[GLLB-SC] O₄SiSn (P2₁/c, no. 14): calculated direct band gap = 4.478 eV
[vdW-DF-cx] lithium tantalum oxide (Li₅TaO₅) (C2/m, no. 12), under uniaxial strain of -0.75% in the [100] direction: V/N = 10 A^3/atom
[PBEsol] Al₂NP (R3m, no. 160), +1.5% (0001) biaxial strain: strain energy Es = 3.864 meV/atom, average in-plane stress (tensile positive) = 2.903 GPa
[PBEsol] tetragonal BaTiO3 (P4mm), +0.8% biaxial strain in the (100) plane: strain energy Es = 1.222 meV/atom, average in-plane stress (tensile positive) = 1.834 GPa
[PET-OMat-S (machine-learned potential)] raspite-type O₄PbW, under uniaxial strain of -0.5% in the [100] direction: V/N = 16 A^3/atom; vs observed: unstrained O4PbW (P21/c): volume 14.89 Å³/atom (diffraction)
[PBE] Al2AsSb (P3m1), -1% uniaxial strain along [0001]: ⟨ε⊥⟩ = 0.191 %
[SevenNet-l3i5 (machine-learned potential)] Sr2TiZrO6 (I4/m): V/N = 13 A^3/atom
[LDA] B₇N₈Sc (Cm, no. 8), +3% strain along the [010] axis, no transverse cell relaxation: average electron effective mass = 1.10 m0